Computed values

r2SCAN gives Sc2PCl (Fmmm) (at 6 GPa) a volume per atom of 18.6 Å^3/atom.

PBEsol predicts that AlInSc2N4 (P4/mmm) (uniaxially strained by -1.5% along [001]) has a volume per atom of 10.9 Å^3/atom.

In experiments on Fe (Im-3m), the volume is 11.77 Å³/atom (300 K, diffraction). r2SCAN predicts that bcc Fe has a volume per atom of 11.8 Å^3/atom.

rev-vdW-DF2 predicts that AlGaNP (R3m) has a volume per atom of 15.7 Å^3/atom.